DFT results

When MgS (Fm-3m) is measured, the volume is 17.61 Å³/atom (diffraction). At the r2SCAN level, MgS [Cm] shows a volume of 18 Å3/atom.
At the r2SCAN level, NiSn2 [Cmce] shows a total magnetic moment per atom of 0.0 μB/atom.
According to HSE06, Y2O2(CO3) [C2/c] has a calculated electronic band gap of 6.2 eV.
At the RPBE level, a Ti9Au2Si2C6(0001) slab [R-3m] (slab: large) shows a DFT-RPBE adsorption energy E_ads of O of 2.51 eV.
According to r2SCAN, Na4Sn2Ge3O12 [R-3c] has an incompressibility of 110 GPa.
At the HSE06 level, SiP2O7NH3 [P3] shows a calculated electronic band gap of 7.8 eV.
At the r2SCAN level, a RbWO3(211) slab [Pm-3m] (remark: on (211), next to O, Rb and W) shows a dissociative chemisorption energy of H2 with fragments on neighbouring sites at the r²SCAN level of -0.01 eV.
According to r2SCAN, Ni [P63/mmc] has a heat of formation of 0.0 eV per atom.